In the lab, FeB (Pnma) shows a bulk modulus of 248 GPa (powder, X-ray diffraction in a diamond anvil cell to 24 GPa). According to MS2, B27 FeB has a bulk elastic modulus of 260 GPa.
Measurements on CuFeS2 (I-42d) find a band gap of 0.53 eV (chalcopyrite). At the revPBE+D3 level, CuFeS2 (I-42d) (remark: D3 may have made this false) shows a calculated energy band gap of 0.00 eV.